HfTiMo2Si4 (hafnium titanium molybdenum silicide) (space group Pm), neutral Hf antisite on the Ti site, 32-atom cell, μi = μi(pure element) by SevenNet-0 (machine-learned potential) -> formation energy E_f 0.4 eV
copper chromium disulfide (CuCrS2) (space group R3m), Te incorporated on the S sublattice (4-fold site), site fraction 1/14 by AM05 -> net magnetic moment of the simulation cell (spin only) 21 μB, largest atomic spin magnetic moment 2.601 μB
wurtzite gallium monoarsenide (11-20) (space group P6_3mc), 4.1 Å thin film by MACE-MPA-0 (machine-learned potential) -> surface energy per unit area 0.5 J m⁻²; vs measured: GaAs (zinc-blende, F-43m): surface energy = 0.86 J/m² ((110) face)
SiSn (space group P3m1) by r2SCAN (remark: doubtful) -> N(E) within ~0.4 eV of EF 0.119 states/eV per atom
Pt3NiSi4 (platinum nickel silicide) (space group P2_1/m), (010)-oriented surface, 5.3 Å thin film by r2SCAN+rVV10 -> N(E) within ~0.2 eV of EF 0.422 states/eV per atom
STeW (space group P-6m2), neutral Te vacancy defect, 24-atom cell, μi = μi(pure element) by PBE+D3(BJ) -> formation energy E_f 1.8 eV
In4BiP3 (space group I4mm) by PBEsol -> mean atomic volume 24 Å³/atom
GaAlN2 (space group P3m1), Pb substituting for Ga (site 1 of 2), 1 in 8 by PBEsol (remark: doubtful: the moment doesn't fit the electron count, so bands are partly filled on this k-mesh) -> net magnetic moment of the simulation cell (spin only) 0.875 μB, largest atomic spin magnetic moment 0.300 μB
MgZn2-type BaMg2 (10-10), 11.4 Å thin film by PBEsol -> work function φ 2.5 eV
Mg3ZnO4 (space group Pm-3m) by rigid-ion Morse (force field) -> mean atomic volume 9 Å³/atom
MoS2Se2V (space group P-6m2), neutral vanadium vacancy defect, 24-atom cell, μi = μi(pure element) by PBE+D3(BJ) -> formation energy E_f 5.4 eV
CoRuAl2 intermetallic (space group P4/mmm), (110)-oriented surface, 4.1 Å thin film by PBEsol -> N(E) within ~0.2 eV of EF 1.462 states/eV per atom
zinc telluride (ZnTe) (space group F-43m), (110)-oriented surface, 8.6 Å thin film by PBE -> VBM depth below vacuum 5.1 eV; vs measured: ionisation energy = 5.76 eV ((110) face)
rhombohedral tetraaluminium tricarbide (11-20), 6.7 Å thin film by PBEsol -> calculated band gap 1.4 eV; vs measured: bulk Al4C3 (R-3m): band gap = 2.3 eV (single crystal, optical absorption)
cobalt monoboride (CoB) (space group Pnma), Ni incorporated on the Co sublattice, site fraction 1/16 by PBEsol -> unit-cell parameter a 5.125 Å, unit-cell edge length b 3.037 Å, lattice constant c 3.876 Å, mean dopant–neighbour distance over the 7 closest atoms 2.119 Å, change in cell volume per atom 0.295 %
ScAlAs2 (scandium aluminum arsenide) (space group R-3m), (11-20)-oriented surface, 7.6 Å thin film by PBE -> VBM depth below vacuum 4.3 eV
Pt2Mo-type Ni2V (001) (space group Immm), 7.5 Å thin film by PBEsol -> work function φ 5.0 eV
CoPtAl2 intermetallic (space group P4/mmm) by PBE -> mean atomic volume 13 Å³/atom
SeTeZn2 (space group P-4m2) by PET-OMAD-S+D3(BJ) (machine-learned potential) -> mean atomic volume 24 Å³/atom
BiSbSe2Te, sheet by HSE03 -> VBM depth below vacuum 5.8 eV
Ag4B3C (space group P-6m2) by SevenNet-0 (machine-learned potential) -> Hill-averaged shear modulus GH 19.66 GPa, polycrystalline Young's modulus (Hill) 55.71 GPa, max. Γ phonon freq. (computed cell) 1434 cm-1, Poisson's ratio (Voigt–Reuss–Hill average) 0.417
fluorite-type nickel disilicide (111), 6.2 Å thin film by LDA -> work function φ 4.7 eV; vs measured: NiSi2 (Fm-3m): work function = 5.03 eV
PtS2Se2Sn (space group Pm), sheet, 2 monolayers by LDA (remark: doubtful: it includes the strain energy of another functional's geometry) -> energy of cleavage 0.3 J m⁻²
C2HfSi (space group R3m), neutral Si vacancy defect, 28-atom cell, μi = μi(pure element) by r2SCAN (remark: doubtful: it includes the strain energy of another functional's geometry) -> formation energy E_f 6.5 eV
beta-MoSi2 (space group P6222), (0001) surface, 6.6 Å film by LDA (remark: doubtful: it includes the strain energy of another functional's geometry) -> surface energy per unit area 2.4 J m⁻²
AlAsInSb (space group Pm) by PBEsol -> calculated HOMO-LUMO gap 0.017 eV
H2NaO2Rb (space group Pm), P incorporated on the O sublattice (5-fold site), (001) biaxial strain ε∥ = +1% (ordered-cell indexing), 1 of 12 sublattice sites by PBE (remark: doubtful) -> largest atomic spin magnetic moment 0.082 μB
indium monoantimonide (InSb) (space group P4/nmm), sheet, 2 monolayers by PBE (remark: doubtful: the k-mesh, or the interpolation on it, may be too coarse) -> N(E) within ~0.2 eV of EF 0.127 states/eV per atom
CoCu (space group C2/m), (100) surface, 4.1 Å film by EAM (force field) -> surface energy per unit area 1.7 J m⁻²
CHf4N2 (space group I-4m2) by PBE -> mean atomic volume 14 Å³/atom
GePd2Si (100) (space group Pmn2_1), 5.2 Å thin film by PBEsol -> work function φ 4.6 eV
tungsten(IV) sulfide (WS2), neutral S vacancy defect in a sheet, supercell size: 36 atoms, chemical potential limit: W-rich by PBEsol (remark: doubtful: it includes the strain energy of another functional's geometry) -> formation energy E_f 2.0 eV